[PBE0] ferroelectric lithium tantalate: a-axis length = 5.137 angstrom, lattice parameter c = 13.787 angstrom; vs measured: a = 5.151, c = 13.773 Å (single crystal, 298 K, near-stoichiometric composition)
[r²SCAN+rVV10] BiAgP2S6 [P-1]: a-axis length = 6.402 angstrom, unit-cell parameter b = 7.166 angstrom, lattice parameter c = 9.599 angstrom, unit cell angle ∠(b, c) = 92.35 deg, β angle = 91.18 deg, unit-cell parameter γ = 95.02 deg; vs measured: a = 6.383, b = 7.144, c = 9.537 Å (single crystal, 298 K, single-crystal X-ray diffraction, on the paper's own axes)
[r²SCAN+D4] δ-TaN [Fm-3m]: a-axis length = 4.389 angstrom; vs measured: a = 4.336 Å (δ, fcc)
[LAK] Heusler Co2TiAl [Fm-3m]: a-axis length = 5.919 angstrom; vs measured: a = 5.847 Å (L2_1 (Heusler))
[r²SCAN+rVV10] cadmium antimonide [Pbca]: a-axis length = 6.495 angstrom, unit-cell parameter b = 8.283 angstrom, lattice parameter c = 8.573 angstrom; vs measured: a = 6.471, b = 8.253, c = 8.526 Å (quoted from Almin, on the paper's own axes)
[BEEF-vdW] rock-salt titanium carbide: a-axis length = 4.333 angstrom; vs measured: a = 4.328 Å (rock-salt (B1), diffraction database reference)
[vdW-DF-cx] spinel zinc gallate: a-axis length = 8.366 angstrom; vs measured: a = 8.37 Å (spinel)
[LAK] LiSrAl3N4 [P-1]: a-axis length = 5.863 angstrom, unit-cell parameter b = 7.500 angstrom, lattice parameter c = 9.948 angstrom, unit cell angle ∠(b, c) = 83.73 deg, β angle = 76.86 deg, unit-cell parameter γ = 79.62 deg
[HSE06+D3] pyrite-type MnTe2 [Pa-3] (remark: D3 may have made this false): a-axis length = 6.818 angstrom; vs measured: a = 6.943 Å
[HSEsol] NaB15 [Imma]: a-axis length = 5.809 angstrom, unit-cell parameter b = 10.223 angstrom, lattice parameter c = 8.355 angstrom; vs measured: a = 5.847, b = 10.298, c = 8.415 Å (diffraction, on the paper's own axes)
[LAK] AlB2-type vanadium diboride: a-axis length = 2.994 angstrom, lattice parameter c = 3.048 angstrom; vs measured: a = 2.998, c = 3.057 Å (AlB2 type)
[OFR2] NiMn [P4/mmm]: a-axis length = 2.534 angstrom, lattice parameter c = 3.527 angstrom; vs measured: a = 2.6, c = 3.55 Å (L1_0, small primitive tetragonal cell)